First-principles data

Task: estimate the DFT-r2SCAN result for a (100) slab of Tc$_2$LaNaO$_6$ [Pmc2$_1$].
Answer: surface energy 1.40 J/m^2

Q: What does DFT-r2SCAN give for a (11$\bar{2}$0) slab of Sn$_7$Ni$_7$Ta$_6$ [R3] (treated as non-magnetic)?
A: The surface energy is 1.90 J/m^2.

Task: estimate the r²SCAN+rVV10 result for TiCuS$_2$ [Pmn2$_1$].
Answer: calculated energy gap 0.00 eV

Task: estimate the r²SCAN+rVV10 result for CdAg$_2$SiS$_4$ [I$\bar{4}$2m].
Answer: calculated energy gap 1.40 eV
Experiment gives CdAg2SiS4 (Pmn21) a band gap of 2.56 eV (powder, diffuse reflectance).

Task: estimate the r²SCAN+rVV10 result for Sn$_3$Se$_7$ [C2/m].
Answer: atomic volume 27.3 Å³/atom

Task: estimate the DFT-r2SCAN result for GaAu$_2$ [Pnma].
Answer: E$_f$ -0.18 eV per atom

Q: What does r²SCAN with the coupling to phonons give for Th2NiC2 [I4/mmm]?
A: The Sommerfeld constant γ from r2SCAN is 3.62 mJ/(mol K²).

Q: What does DFT-r2SCAN give for ZrIn$_2$SrN$_4$ [I$\bar{4}$2m]?
A: The ρ$_{calc}$ is 5.74 g/cm³, the energy above the convex hull of competing phases is 143 meV/atom and the atomisation energy per atom is 4.62 eV per atom.

Q: What does r²SCAN+U give for Nb$_2$TiO$_5$ [P$\bar{1}$]?
A: The calculated direct gap E$_g$^dir is 0.56 eV.

Q: What does DFT-r2SCAN give for the (001) surface of SrMn2Co2Al2Ge2 [P4mm]?
A: The surface energy is 0.99 J/m^2.

Task: estimate the r²SCAN+rVV10 result for SrCaTiO4 [P4/nmm].
Answer: atomic volume 12.9 Å³/atom

Q: What does DFT-HSE06 give for P$_3$NO$_9$ [Cc]?
A: The magnetic moment per atom is 0.00 Bohr magnetons per atom.

Task: estimate the DFT-r2SCAN result for VCu$_3$O$_6$ [P$\bar{1}$].
Answer: E$_f$ -1.32 eV per atom

Q: What does DFT-r2SCAN give for ZrScMgYO$_6$ [R3]?
A: The shear modulus G is 78 GPa and the elastic modulus (E) is 201 GPa.

Q: What does DFT-r2SCAN give for W$_3$Te [P4/nmm]?
A: The E$_f$ is 0.18 eV per atom.

Task: estimate the DFT-r2SCAN result for KAgNO$_3$F [Imm2].
Answer: magnetic moment per atom 0.00 Bohr magnetons per atom